How well do first-principles methods describe C5H11NO5 (Cc)?

Volume
- calculated, r²SCAN+D3(BJ)-ATM: 8.097 Å³/atom
- calculated, r²SCAN+D3(BJ): 8.034 Å³/atom
- calculated, r²SCAN+rVV10: 7.96 Å³/atom
- calculated, rVV10: 8.168 Å³/atom
- calculated, CHGNet 0.3.0+D3(BJ) (machine-learned potential): 7.93 Å³/atom
- calculated, HSE06+D3: 8.064 Å³/atom
- expt.: 8.36 Å³/atom (122 K, diffraction)